r²SCAN run on cubic MnNi₂Zn (space group Fm3̄m) finished: cell parameter a = 5.751 Å, ρ = 8.300 g cm⁻³, average nearest-neighbour interatomic distance = 2.490 Å, smallest interatomic separation = 2.490 Å
GGA-PBEsol run on inverse Heusler Fe2CoSi (space group F-43m) finished: cell parameter a = 5.532 Å, ρ = 7.795 g cm⁻³, average nearest-neighbour interatomic distance = 2.396 Å, mean interatomic distance between silicon and its 8 nearest neighbouring atoms = 2.396 Å; vs lab value: a = 5.64 Å (polycrystal, 295 K, powder X-ray diffraction)